DFT results

wurtzite AlAs [P6₃mc]; DFT-PBEsol; low-frequency dielectric constant: 11.6 [measured: AlAs (F-43m): static permittivity = 10.6]
Sc₂GaN₃ [Immm], external pressure of 20 GPa; DFT-PBE; low-frequency dielectric constant: 43.0
Be₂GaN₂Cl [P6̄m2]; DFT-PBE (remark: doubtful); low-frequency dielectric constant: 35.1
ScGaAl₂N₄ [Pm]; DFT (r2SCAN); low-frequency dielectric constant: 10.0
α-PbO2-type GeO₂ [Pbcn]; DFT-PBE; low-frequency dielectric constant: 15.3 [measured: GeO2 (phase not stated): static permittivity = 7.44 (in the basal plane, 298 K, infrared)]
Pb₂ZrTiO₆ [R3m]; DFT-PBEsol; low-frequency dielectric constant: 140.4 [measured: PbZr0.5Ti0.5O3 (alloy): static permittivity = 1800]
MgZnO₂ [R3̄m], under uniaxial strain of -2.25% in the [0001] direction; PBE+U+D3(BJ)-ATM; low-frequency dielectric constant: 15.6
o-HfO₂ [Pca2₁], under biaxial strain of +2.4% in the (010) plane; DFT-PBEsol; low-frequency dielectric constant: 24.5 [measured: HfO2 (orthorhombic ferroelectric, Pca21): static permittivity = 30 (approximate value, polycrystalline film)]
ScAlN₂ [P3m1], lattice fixed to that of GaAlN₂; DFT-PBE; low-frequency dielectric constant: 10.4
rutile TiO2 [P42/mnm]; DFT (LDA); low-frequency dielectric constant: 178.4 [measured: static permittivity = 100 (rutile, 298 K)]
Li₂PdS₂ [Immm]; DFT-PBE; low-frequency dielectric constant: 16.6
HfTiO₄ [Pmc2₁], under biaxial strain of -1.5% in the (100) plane; DFT-PBEsol; low-frequency dielectric constant: 17.4 [measured: unstrained HfTiO4 (phase not stated): static permittivity = 34.6 (ceramic, furnace-cooled (low) form)]
rock-salt AgCl [Fm-3m], -2% biaxial strain in the (111) plane; DFT-PBE; low-frequency dielectric constant: 14.6 [measured: unstrained AgCl (Fm-3m): static permittivity = 11.15 (295 K)]
Ge₂SSe₃ [C2], uniaxial strain ∥ [001]: +1.6%, transverse dimensions constant; DFT (r2SCAN); low-frequency dielectric constant: 8.8
cubic Rb₂SiF₆, under uniaxial strain of -0.5% in the [001] direction; DFT (r2SCAN); low-frequency dielectric constant: 4.7
zinc blende AlP [F4̄3m], under uniaxial strain of +0.8% in the [110] direction; DFT (r2SCAN); low-frequency dielectric constant: 9.5 [measured: unstrained AlP (zincblende, F-43m): static permittivity = 9.8]